Computed values

Calculations on Ru8GeSi7 [P4/mmm, No. 123] with optB88-vdW yield a density of states N(E) averaged over approximately E_F ± 0.4 eV of 0.178 states/eV per atom.
Calculations on TaCrMo4 [P2/m, No. 10] with DFT-r2SCAN yield a volume per atom of 15.3 Å3/atom.
Calculations on Cu2HgGeSSe3(010) surface [Cm, No. 8] (4.0 Å thick layer) with HSE12s yield a CBM depth below vacuum of 4.45 eV.
Calculations on LiZrRhPb [F-43m, No. 216] with rMS-RPBEl yield a CBM effective mass of 2.39 m₀.
Calculations on Cd_Ga (site 7 of 7) in Ga7AlN5As3 [P1, No. 1] (1 out of 14) with DFT (LDA) (remark: doubtful: it includes the strain energy of another functional's geometry) yield a substitution energy of -0.07 eV.
Calculations on ZrTiSn [P-62m] with DFT-r2SCAN yield a computed bandgap of 0.00 eV.
With DFT (LDA), we obtain for PbGe2Br6 [C2/m, No. 12] a CBM effective mass of 0.37 m₀.
With PET-OMat-S (machine-learned potential), we obtain for ScAu2Al [Fm-3m] a volume per atom of 17.9 Å3/atom.
Calculations on RuNi2Cu2(11-20) surface [R-3m, No. 166] (8.9 Å thick layer) with WC (remark: doubtful: it includes the strain energy of another functional's geometry) yield a surface energy σ of 2.68 J m-2.
With N12-SX, we obtain for Mg_In^× (site 1 of 2) in MgIn2HfO6 [R3, No. 146] (40-atom simulation cell) a computed largest gap near E_F of 4.255 eV, a computed HOMO-LUMO energy gap ΔE_HL of 0.000 eV, a total magnetization of the cell of 1 Bohr magnetons and a maximum atom-resolved spin moment of 0.155 Bohr magnetons.
Calculations on Ru_i^× in SrRuCoO6 [P312, No. 149] (27-atom simulation cell) with AM05 (remark: doubtful: the moment doesn't fit the electron count, so bands are partly filled on this k-mesh) yield a computed HOMO-LUMO energy gap ΔE_HL of 0.000 eV.
Calculations on Sr4Cu4Bi3Sb [Imm2] with PET-OMat-S (machine-learned potential) yield a formation enthalpy of -0.54 eV/atom.
With RS-DDH, we obtain for a vanadium dopant on a Nb site in ferroelectric LN [R3c, No. 161] (1 out of 8) a computed largest gap near E_F of 4.969 eV and a computed HOMO-LUMO energy gap ΔE_HL of 4.969 eV. In experiments on undoped LiNbO3 (trigonal, R3c), the band gap is 4.0 eV.
With DFT-PBEsol, we obtain for Pb2SeTe [Pmmn, No. 59] a computed minimum direct band gap of 0.323 eV. Measurements on PbSe0.5Te0.5 (alloy, Fm-3m) find a band gap of 0.3 eV (300 K, optical gap).
With DFT-HSE06, we obtain for PbSnSe2(100) surface [P4/nmm, No. 129] (8.5 Å thick layer) an ionization potential (IP) of 4.67 eV.
With vdW-DF3-opt1, we obtain for Pb_Ag in Ba4Ag2Ga [R-3m, No. 166] (1 out of 8) a density of states N(E) averaged over approximately E_F ± 0.4 eV of 0.851 states/eV per atom.